First-principles data

When the neutral point defect Ga_Li (site 1 of 2) in Cs2Li3GaO4 (space group No. 72) (40-atom host supercell, chemical potentials taken from the elemental phases) is calculated with r²SCAN, the defect formation enthalpy ΔHf is 4.0 eV.
We ran rev-vdW-DF2 on La4AsTe3 (space group No. 166) (remark: doubtful: it includes the strain energy of another functional's geometry) and found that its E_f is -1.6 eV atom⁻¹.
We ran HSE on the neutral point defect Vac_Se (site 1 of 3) in barium triselenide (space group No. 7) (32-atom supercell, Se-rich conditions) (remark: doubtful: it includes the strain energy of another functional's geometry) and found that its defect formation enthalpy ΔHf is 0.4 eV.
We ran GGA-PBEsol on the neutral point defect Vac_C (site 1 of 4) in ZrNb4CrC6 (space group No. 10) (24-atom host supercell, chemical potentials taken from the elemental phases) (remark: not the ground state) and found that its defect formation enthalpy ΔHf is 0.2 eV.
We ran rSCAN on NiPS (space group No. 29) and found that its density of states within about 0.4 eV of the Fermi energy is 0.565 states/eV per atom.
We ran GGA-PBEsol on a (001)-cut slab of MgZrSn (roughly 8 angstroms thick, using the ordered phase's crystallographic axes, outermost tin atoms replaced by silicon) (remark: doubtful) and found that its density of states within about 0.2 eV of the Fermi energy is 1.232 states/eV per atom.
We ran r²SCAN on a La3Pt2Si4(110) slab (space group No. 12) (d_slab = 7.8 Å) and found that its average distance from each atom to its closest neighbor is 2.566 angstrom, its geometric slab thickness excluding atomic radii is 6.199 angstrom and its shortest interatomic distance is 2.340 angstrom.
When a LuZnSn2(100) slab (space group No. 129) (d_slab = 4.3 Å) is calculated with DFT-LDA (remark: doubtful), the density of states within about 0.2 eV of the Fermi energy is 0.568 states/eV per atom.
We ran HSE on a (100)-cut slab of SrMnRhGe2 (thickness ≈ 8 Å, Fe substituted for the outermost Mn) and found that its calculated energy band gap is 0.0 eV.
We ran DFT-LDA on the (010) surface of In4AlAs3Sb2 (space group Cm) (4.4 Å film) and found that its calculated min. direct gap is 1.443 eV.
When the point defect Pt_Zn (site 2 of 2) in monoclinic zinc diarsenide (on 1 of 8 sublattice sites) is calculated with r²SCAN, the substitution energy is 0.8 eV.
When a (10-10) film of MgIn2As2 (about 10 Å thick (on the ordered crystal's own axes), with Al for the outermost In) is calculated with HSE03, the work function φ is 4.8 eV.
We ran r²SCAN+rVV10+SOC on the point defect In_Ca in CaCu2O3 (space group No. 59) (on 1 of 8 sublattice sites) and found that its density of states within about 0.4 eV of the Fermi energy is 0.313 states/eV per atom.
When Ag3PtAlGa (space group Pm) is calculated with SevenNet-l3i5 (machine-learned potential), the Voigt–Reuss–Hill shear modulus is 16.73 GPa, the Young's modulus (Voigt–Reuss–Hill average) is 47.46 GPa, the highest Γ-point phonon frequency of the simulation cell is 312.5 cm^-1, the Poisson's ratio from the Hill-averaged bulk and shear moduli is 0.418, the longitudinal wave speed cL in a polycrystal is 3.423 km s⁻¹ and the transverse acoustic velocity vT in polycrystalline form is 1.284 km s⁻¹.
We ran HSE on the point defect Ni_Pd in MgSc4PdCu2 (space group No. 166) (on 1 of 4 sublattice sites) and found that its density of states within about 0.4 eV of the Fermi energy is 0.600 states/eV per atom.
When a ZrPd2Sb(10-10) slab (space group No. 194) (d_slab = 3.8 Å) is calculated with BEEF-vdW, the density of states within about 0.2 eV of the Fermi energy is 0.837 states/eV per atom.
When the neutral point defect Vac_F (site 3 of 3) in ZnInF5 (space group No. 15) (supercell size: 28 atoms) is calculated with r²SCAN+D3(BJ)-ATM, the total magnetic moment per cell is 1 Bohr magnetons and the largest local magnetic moment (spin contribution) is 0.172 Bohr magnetons.
We ran GGA-PBEsol on Ti2Pd2AlSb (space group No. 122) (remark: doubtful) and found that its electron band mass is 0.88 mₑ.
When a RuCoNi2(11-20) slab (space group No. 166) (d_slab = 3.8 Å) is calculated with HSE, the magnetic moment per atom is 1.5 Bohr magnetons per atom.
We ran r²SCAN on CsKCa2Sb2 (space group No. 99) and found that its average volume per atom is 42 Å3/atom.
When Zr6VNiO2 (space group Amm2) is calculated with HSE, the calculated energy band gap is 0.0 eV.
We ran WC on scheelite-type lutetium orthophosphate and found that its calculated energy band gap is 5.7 eV. In experiments on LuPO4 (I41/amd), the optical gap is 8.6 eV (host exciton creation energy).
When a Ta4GaB(101) slab (space group No. 124) (d_slab = 9.6 Å) is calculated with SOGGA, the work function φ is 3.9 eV.
We ran r²SCAN on Cd3ZnS2Se2 (space group No. 156) and found that its calculated widest gap in the density of states around EF is 1.155 eV and its calculated energy separation between the highest filled and lowest empty states is 1.155 eV.
We ran GGA-PBEsol on Ca2LaAg2Ge2 (space group No. 166) and found that its average volume per atom is 24 Å3/atom.
When Re2VSe5Te (space group No. 8) is calculated with rev-vdW-DF2, the density of states within about 0.4 eV of the Fermi energy is 0.434 states/eV per atom.
We ran GGA-PBEsol on LaAlWO6 (space group No. 149) and found that its min. optical phonon freq. at Γ (imag. as negative) is 101.7 cm^-1.
We ran TASK on the (100) surface of MgSeO3 (space group Pnma) (11.8 Å film) and found that its ionisation energy is 6.8 eV.
When the point defect Au_Mn (site 2 of 3) in Mn3WO6 (space group No. 146) (on 1 of 12 sublattice sites) is calculated with TASK, the total magnetic moment per cell is 16 Bohr magnetons and the largest local magnetic moment (spin contribution) is 4.577 Bohr magnetons.
We ran DFT-LDA on Rh3Cu4 (space group I4/mmm) and found that its calculated energy band gap is 0.0 eV.
We ran SOGGA on the neutral point defect Mg_Ag in Ba4MgAg2 (space group No. 194) (42-atom host supercell, chemical potentials taken from the elemental phases) (remark: doubtful: it includes the strain energy of another functional's geometry) and found that its defect formation enthalpy ΔHf is 0.2 eV.
We ran r²SCAN on Ag2ClI (space group No. 122) and found that its average volume per atom is 31 Å3/atom.